According to r²SCAN+rVV10, the (110) surface of CsCl-type RuV has a work function of 4.91 eV.

At the r²SCAN+rVV10 level, the (001) surface of Zr2AlSb3 in P-4m2 shows a work function of 4.77 eV.

At the r²SCAN level, BiCaK in Pnma shows an E<sub>f</sub> of -0.88 eV atom⁻¹.

According to r²SCAN, CoZrAs in Pnma has a ρ of 8.29 g/cc, an energy relative to the most stable decomposition products of 35 meV/atom, an atomization energy per atom of 5.28 eV atom⁻¹ and an electronic DOS g(E<sub>F</sub>) of 0.16 per eV per atom.

At the GGA-PBE level, Al<sub>4</sub>CuNi<sub>3</sub> in Im-3m shows a ρ of 5.84 g/cc, an energy relative to the most stable decomposition products of 13 meV/atom, an atomization energy per atom of 4.49 eV atom⁻¹ and an electronic DOS g(E<sub>F</sub>) of 0.33 per eV per atom.

According to r²SCAN, PbAuCa in F-43m has a volume of 27.5 Å³ per atom.

According to HSE06 configuration-coordinate curves, with band edges from PBE+U shifted to HSE06, 8-nm-thick Ba-doped Ga<sub>18</sub>In<sub>18</sub>N<sub>36</sub> has a capture barrier for electrons of 0.000124 eV.

At the r²SCAN+rVV10 level, Ac<sub>2</sub>BrF<sub>5</sub> in P-3 shows a self-trapping energy for holes of 0.98 eV and a self-trapped hole (STH) level above E<sub>v</sub> of 2.55 eV.

According to VASP (PBEsol with hybrid band edges), WS<sub>2</sub>-based alloy (WSe<sub>2</sub> fraction: 17%, dopant: Nb, doping level: 10^20.58/cm³, growth temp.: 1100 °C, anion share: 0.9) (remark: an upper limit) has a log10 of the compensating charge density in e/cm³ of 12.

At the r²SCAN level, HfGeAs in P4/nmm shows a calculated energy gap of 0.00 eV.

According to r²SCAN+rVV10, against HSE06's band edges, interstitial H in Ag<sub>2</sub>TeCl<sub>6</sub> in P-31m has a position of the defect's donor level below E<sub>CBM</sub> of 0.97 eV and a deepest defect level measured from the nearest band edge of 0.97 eV.

At the r²SCAN+rVV10 level, CrB-type PtTh shows an E<sub>f</sub> of -1.27 eV atom⁻¹.

According to r²SCAN+rVV10, Er<sub>3</sub>Sm<sub>2</sub>Na<sub>3</sub>Cl<sub>18</sub> in P-6 (remark: 4f moments left out) has a net magnetization of 0.00 Bohr magnetons per atom.

According to r²SCAN, CaHPO<sub>4</sub> in Cc has a volume of 10.8 Å³ per atom. As measured, CaHPO4 (P1) has a volume of 11.05 Å³/atom (diffraction).

At the NEVPT2 level, ZnSb<sub>2</sub>O<sub>6</sub> in P-31m shows an E(³T_2) of Ni²⁺ of 0.66 eV, a Ni²⁺ ³A_2 → ³T_1(F) transition energy of 1.14 eV and a Ni(II) ³T1(P) d–d band energy of 2.89 eV.

At the HSE level, HfNa<sub>2</sub>Br<sub>6</sub> in R-3 shows a calculated minimum vertical gap between the valence and conduction bands of 4.47 eV.

At the DFT-LDA level, VNa<sub>3</sub>O<sub>4</sub> in Pnma (compare: structure) shows a volume V calculated within the local density approximation (LDA) of 11.72 Å³ per atom and a LDA formation energy of -2.354 eV atom⁻¹. Experiment gives VNa3O4 (phase not stated) a formation enthalpy of -2.2774 eV/atom (298 K).

At the r²SCAN+rVV10 level, the (111) surface of AcIn in Pm-3m shows a surface formation energy of 0.95 J/m2.

According to GGA-PBE, the (0001) surface of Sn in P6/mmm has a work function of 4.10 eV. Experimentally, Sn (I41/amd) has a work function of 4.4 eV (clean surface in vacuum).

At the r²SCAN+rVV10 level, the (331) surface of MgPdBi in F-43m shows a surface formation energy of 0.99 J/m2.

According to VASP (PBEsol), Si:Ga,C grown at 1000 °C with [Ga] = 10^18 cm⁻³ and [C] = 10^19 cm⁻³ (remark: an upper limit) has a log10 of the compensating charge density in e/cm³ of 12.

According to r²SCAN, LuSiCN in R-3m has a K<sub>0</sub> of 174 GPa.

At the r²SCAN+rVV10 level, ScNaBr<sub>3</sub>F in Cmmm shows a volume of 26.8 Å³ per atom.

According to GGA-PBE, a surface with Cl-Si-O-Si(NH)-NH<sub>2</sub> dimer units has an energy cost of strain and steric crowding of 0.74 eV per dimer.

At the r²SCAN level, Tb5Ni2Tl in I4/mcm shows a volume of 24.6 Å³ per atom.

At the PET-MAD, on a structure that it relaxed and DFT didn't level, the (121) surface of Pd4In in I4/m shows an O adsorption energy from a machine-learned potential (structure relaxed with the same potential) of 1.30 eV, a ΔE<sub>ads</sub> of OH (ML potential for both geometry optimisation and energy) of 0.27 eV and a ΔE_O* − ΔE_OH* (ML potential, structure optimized with the same potential) of 1.03 eV.

At the r²SCAN level, cubic Laves phase Ir<sub>2</sub>Sr shows a ρ of 13.75 g/cc, an atomization energy per atom of 5.66 eV atom⁻¹ and an electronic DOS g(E<sub>F</sub>) of 0.62 per eV per atom.

At the r²SCAN level, β-Mg<sub>3</sub>As<sub>2</sub> in P-3m1 shows a calculated energy gap of 1.42 eV. As measured, Mg3As2 (cubic, Ia-3) has a band gap of 2.6 eV.

At the r²SCAN level, NaBaH3 in Imma shows a net magnetization of 0.00 Bohr magnetons per atom.

According to r²SCAN+rVV10, the (01-12) surface of B6As in R-3m has an ionisation potential from a semi-local functional of 6.30 eV and an electron affinity at the semilocal level of 3.38 eV.

At the r²SCAN level, SrAgSF in Cmme shows a ρ of 5.19 g/cc, an energy relative to the most stable decomposition products of -19 meV/atom and an atomization energy per atom of 4.38 eV atom⁻¹.

At the GGA-PBEsol level, V<sub>3</sub>AsN in Cmcm shows an E<sub>f</sub> of -0.88 eV atom⁻¹.